Computed values

compound, space group, case, functional, average volume per atom [Å3/atom], experimental value
Ag2CO3, P21/m, at 4 GPa, DFT (LDA), 11.0, Ag2CO3 (P21/m) at ambient pressure: volume 12.57 Å³/atom (diffraction)
Hf₂Se₂Te₄Zr, "P3m1, trigonal", uniaxial strain ε = -1.6% along [112̄0], rVV10, 29.3, -
Ge₂NbSb₂Zr, "P4mm, tetragonal", "biaxial ε_∥ = -1%, (001) plane", DFT-r2SCAN, 19.8, -
Sb₂Se₆Sn₃, "P3̄1m, trigonal", -, HSEsol+SOC, 27.9, -